Computed values

We ran MACE-MPA-0 (machine-learned potential) on Pd$_{5}$Sn (C2/m) and found that its average volume per atom is 16.1 Å³ per atom. We ran HSE on Co$_{3}$Ge$_{3}$PdSi (Cm) ((100) biaxial strain, ε = -2.4%) and found that its average volume per atom is 13.0 Å³ per atom. When AlGaNi$_{3}$Ta (Pmma) is calculated with r²SCAN, the average volume per atom is 12.5 Å³ per atom. When Hg$_{2}$NaSb$_{2}$Tl (P-3m1) is calculated with MACE-MPA-0+D3(BJ) (machine-learned potential), the average volume per atom is 27.4 Å³ per atom. We ran r²SCAN on tetragonal strontium zirconium trioxide (pressure: 3 GPa) and found that its average volume per atom is 13.7 Å³ per atom. When SrZrO3 (Pnma) at ambient pressure is measured, the volume is 13.79 Å³/atom (diffraction). When Mo$_{2}$S$_{2}$SeTe$_{5}$W$_{2}$ (Cm) ((001) biaxial strain, ε = -1.5%) is calculated with r²SCAN+D3(BJ), the average volume per atom is 23.0 Å³ per atom. We ran r²SCAN on CdGa$_{3}$ (Cmmm) (uniaxially strained by +2% along [010]) and found that its average volume per atom is 19.1 Å³ per atom. We ran GGA-PBEsol on Cu$_{2}$GeTe$_{4}$Zn (I-4) (pressure: 3 GPa) and found that its average volume per atom is 25.3 Å³ per atom. We ran rVV10 on C$_{6}$H$_{11}$NO$_{5}$ (P1) (pressure: 4 GPa) and found that its average volume per atom is 7.1 Å³ per atom. In the lab, C6H11NO5 (P1) at ambient pressure shows a volume of 8.15 Å³/atom (150 K, diffraction). When As$_{3}$Nb$_{4}$P$_{3}$Ta$_{2}$ (Cm) is calculated with GGA-PBEsol, the average volume per atom is 16.3 Å³ per atom. We ran r²SCAN on FeRu$_{7}$ (Fm-3m) and found that its average volume per atom is 13.4 Å³ per atom. When phosphorus(III) fluoride (PF$_{3}$) (Ama2) is calculated with optB88-vdW, the average volume per atom is 17.0 Å³ per atom.